## tetragonal LiKSe (space group P4/nmm)
PBEsol results
lattice constant a: 4.458 Å
lattice constant c: 7.187 Å
density: 2.907 g/cm³
mean distance to the nearest neighbour: 2.855 Å
shortest distance from K to its first shell of neighbours: 3.303 Å
longest distance from K to its first shell of neighbours: 3.351 Å
measured: a = 4.517, c = 7.241 Å (diffraction)

## orthorhombic ZnMgSSe (space group Pmm2), +1.6% equibiaxial strain in (010)
PBEsol results
lattice constant a: 4.018 Å
lattice constant b: 3.947 Å
lattice constant c: 5.756 Å
density: 3.651 g/cm³
mean distance to the nearest neighbour: 2.413 Å
shortest distance from Se to its first shell of neighbours: 2.444 Å

## trigonal ZnBeSeTe (space group P3m1), -0.5% equibiaxial strain in (0001)
PBEsol results
lattice constant a: 3.940 Å
lattice constant c: 6.535 Å
density: 5.309 g/cm³
mean distance to the nearest neighbour: 2.325 Å
shortest distance from Be to its first shell of neighbours: 2.220 Å
longest distance from Be to its first shell of neighbours: 2.424 Å

## rhombohedral AlLaO3 (space group R-3c)
PBEsol results
lattice constant a: 5.359 Å
lattice constant c: 13.06 Å
density: 6.559 g/cm³
mean distance to the nearest neighbour: 2.018 Å
shortest distance from Al to its first shell of neighbours: 1.902 Å
longest distance from Al to its first shell of neighbours: 1.902 Å
measured: a = 3.791 Å (perovskite, 298 K, pseudocubic), density 6.532 g/cm³ (perovskite, from unit-cell volume)

## ε-ZrH2 (space group I4/mmm)
PBEsol results
lattice constant a: 3.516 Å
lattice constant c: 4.332 Å
density: 5.781 g/cm³
mean distance to the nearest neighbour: 2.065 Å
shortest distance from H to its first shell of neighbours: 2.065 Å
longest distance from H to its first shell of neighbours: 2.166 Å
measured: a = 3.527, c = 4.46 Å (diffraction), density 5.616 g/cm³ (tetragonal)

## T2-Al2MgC2 (space group P-3m1), +1.6% equibiaxial strain in (11-20)
PBEsol results
lattice constant a: 3.410 Å
lattice constant c: 5.865 Å
density: 2.909 g/cm³
mean distance to the nearest neighbour: 2.109 Å
shortest distance from C to its first shell of neighbours: 2.009 Å
longest distance from C to its first shell of neighbours: 2.220 Å
measured: unstrained Al2MgC2 (P-3m1): a = 3.368 Å

## A15 IrNb3
PBEsol results
lattice constant a: 5.113 Å
density: 11.70 g/cm³
mean distance to the nearest neighbour: 2.632 Å
measured: a = 5.135 Å (A15), density 11.52 g/cm³

## W7Mo (space group P-4m2)
PBEsol results
lattice constant a: 5.034 Å
lattice constant c: 5.016 Å
density: 18.07 g/cm³
mean distance to the nearest neighbour: 2.586 Å

## cubic BiAu2 (space group Fd-3m), 2 GPa
PBEsol results
lattice constant a: 7.902 Å
density: 16.23 g/cm³
mean distance to the nearest neighbour: 2.954 Å
shortest distance from Au to its first shell of neighbours: 2.794 Å
longest distance from Au to its first shell of neighbours: 2.794 Å
change in volume: -1.521 %
measured: BiAu2 (C15 (MgCu2 type), Fd-3m) at ambient pressure: a = 7.942 Å; BiAu2 (maldonite (Cu2Mg type), Fd-3m) at ambient pressure: density 15.891 g/cm³ (298 K, X-ray diffraction)

## tetragonal RuMoTi2 (space group P4/mmm)
PBEsol results
lattice constant a: 3.071 Å
lattice constant c: 6.235 Å
density: 8.267 g/cm³
mean distance to the nearest neighbour: 2.662 Å

## loellingite FeAs2
PBEsol results
lattice constant a: 5.251 Å
lattice constant b: 5.912 Å
lattice constant c: 2.842 Å
density: 7.743 g/cm³
mean distance to the nearest neighbour: 2.328 Å
shortest distance from Fe to its first shell of neighbours: 2.328 Å
measured: a = 5.291, b = 5.987, c = 2.88 Å (powder XRD, on the paper's own axes), density 7.476 g/cm³ (loellingite, 299 K, X-ray cell volume)

## zinc-blende GaAs (space group F-43m), at 1.5 GPa
PBEsol results
lattice constant a: 5.623 Å
density: 5.405 g/cm³
mean distance to the nearest neighbour: 2.435 Å
shortest distance from As to its first shell of neighbours: 2.435 Å
longest distance from As to its first shell of neighbours: 2.435 Å
change in volume: -2.010 %
measured: GaAs (F-43m): a = 5.653 Å (single crystal, n-type, net donors 1e16 cm-3); GaAs (zincblende, F-43m) at ambient pressure: density 5.32 g/cm³ (300 K)

## orthorhombic SnBa (space group Cmcm)
PBEsol results
lattice constant a: 5.263 Å
lattice constant b: 12.49 Å
lattice constant c: 4.629 Å
density: 5.586 g/cm³
mean distance to the nearest neighbour: 3.271 Å
measured: a = 5.31, b = 12.485, c = 4.65 Å (diffraction, on the paper's own axes)

## half-Heusler HfNiSn (space group F-43m)
PBEsol results
lattice constant a: 6.035 Å
density: 10.76 g/cm³
mean distance to the nearest neighbour: 2.613 Å
measured: a = 6.084 Å (diffraction), density 10.5 g/cm³ (AgAsMg type, powder, X-ray density)

## MgGeN2 (space group P3m1), +1.6% biaxial strain in the (0001) plane
PBEsol results
lattice constant a: 3.260 Å
lattice constant c: 5.327 Å
density: 4.231 g/cm³
mean distance to the nearest neighbour: 1.887 Å
shortest distance from Mg to its first shell of neighbours: 2.004 Å
longest distance from Mg to its first shell of neighbours: 2.149 Å
measured: unstrained MgGeN2 (Pna21): density 4.41 g/cm³ (X-ray density, X-ray powder diffraction)

## Hf2ZrC3 (space group P-3m1)
PBEsol results
lattice constant a: 3.272 Å
lattice constant c: 8.014 Å
density: 10.82 g/cm³
mean distance to the nearest neighbour: 2.310 Å

## α-Zr (space group P63/mmc), -1% biaxial strain in the (0001) plane
PBEsol results
lattice constant a: 3.150 Å
lattice constant c: 5.171 Å
density: 6.819 g/cm³
mean distance to the nearest neighbour: 3.150 Å
shortest distance from Zr to its first shell of neighbours: 3.150 Å
longest distance from Zr to its first shell of neighbours: 3.161 Å
measured: unstrained Zr (hcp, P63/mmc): density 6506 kg/m³, or 6.506 g/cm³; unstrained Zr (hexagonal, P63/mmc): a = 3.23, c = 5.13 Å

## rhombohedral GaScN2 (space group R-3m), -0.5% equibiaxial strain in (0001)
PBEsol results
lattice constant a: 3.090 Å
lattice constant c: 14.79 Å
density: 5.815 g/cm³
mean distance to the nearest neighbour: 2.155 Å
shortest distance from N to its first shell of neighbours: 2.143 Å
longest distance from N to its first shell of neighbours: 2.194 Å

## rocksalt LiBr (space group Fm-3m), 10 GPa
PBEsol results
lattice constant a: 5.036 Å
density: 4.516 g/cm³
mean distance to the nearest neighbour: 2.518 Å
shortest distance from Li to its first shell of neighbours: 2.518 Å
longest distance from Li to its first shell of neighbours: 2.518 Å
change in volume: -19.33 %
measured: LiBr (Fm-3m) at ambient pressure: a = 5.501 Å (298 K); LiBr (NaCl structure, Fm-3m) at ambient pressure: density 3.464 g/cm³

## tetragonal BaO2 (space group I4/mmm)
PBEsol results
lattice constant a: 3.773 Å
density: 5.849 g/cm³
mean distance to the nearest neighbour: 1.864 Å
shortest distance from O to its first shell of neighbours: 1.478 Å
longest distance from O to its first shell of neighbours: 1.478 Å
measured: a = 5.384 Å (CaC2 type, larger face-centred tetragonal cell), density 5.43 g/cm³ (tetragonal)

## Sc2BC2 (space group I4/mmm)
PBEsol results
lattice constant a: 3.297 Å
lattice constant c: 10.60 Å
density: 3.594 g/cm³
mean distance to the nearest neighbour: 1.775 Å
measured: a = 3.326, c = 10.674 Å (diffraction)

## Ti2CGe MAX phase (space group P63/mmc)
PBEsol results
lattice constant a: 3.053 Å
lattice constant c: 12.88 Å
density: 5.760 g/cm³
mean distance to the nearest neighbour: 2.258 Å
shortest distance from Ge to its first shell of neighbours: 2.719 Å
longest distance from Ge to its first shell of neighbours: 3.053 Å
measured: a = 3.07, c = 12.93 Å (MAX phase), density 5.68 g/cm³ (theoretical density from lattice parameters)

## AlB2-type YB2 (space group P6/mmm), uniaxial [11-20] strain of +2%
PBEsol results
lattice constant a: 3.286 Å
lattice constant c: 3.807 Å
density: 5.101 g/cm³
mean distance to the nearest neighbour: 2.145 Å
shortest distance from B to its first shell of neighbours: 1.875 Å
longest distance from B to its first shell of neighbours: 1.924 Å
measured: unstrained YB2 (AlB2 type, P6/mmm): density 5.07 g/cm³ (calculated from lattice constants, X-ray density); unstrained YB2 (P6/mmm): a = 3.304, c = 3.846 Å (diffraction)

## anti-rutile Ti2N, uniaxial [110] strain of +0.8%
PBEsol results
lattice constant a: 4.919 Å
lattice constant c: 2.998 Å
density: 5.025 g/cm³
mean distance to the nearest neighbour: 2.058 Å
shortest distance from N to its first shell of neighbours: 2.054 Å
longest distance from N to its first shell of neighbours: 2.075 Å
measured: unstrained Ti2N (P42/mnm): a = 4.945, c = 3.034 Å (diffraction), density 4.91 g/cm³ (X-ray density)